With r²SCAN+U, we obtain for tetragonal CuFeO₂ [I4₁cd, no. 110] a volume of 15 Å³ per atom. Experiment gives CuFeO2 (R-3m) a volume of 11.41 Å³/atom (diffraction).
Calculations on rhombohedral MnIr₄Ga₃ [R3̄m, no. 166] with r2SCAN yield a volume of 14 Å³ per atom.
Calculations on monoclinic ZrTa₅C₂ [P2₁/m, no. 11] (NM calculation) with r2SCAN yield a volume of 15 Å³ per atom.
With r²SCAN+rVV10, we obtain for monoclinic Ag₂Ta₂Se₅ [P2₁/c, no. 14] a volume of 22 Å³ per atom.
Calculations on triclinic Na₃Si₂NH₄F₂₀ [P1, no. 1] with r2SCAN yield a volume of 12 Å³ per atom.
Calculations on trigonal Sc₂TaS₅ [P3̄, no. 147] with r²SCAN+rVV10 yield a volume of 21 Å³ per atom.
Calculations on orthorhombic CoMnSe₃ [Pmn2₁, no. 31] with r²SCAN+rVV10 yield a volume of 19 Å³ per atom.
Calculations on monoclinic Li₂MgCdHfO₅ [C2, no. 5] with r2SCAN yield a volume of 11 Å³ per atom.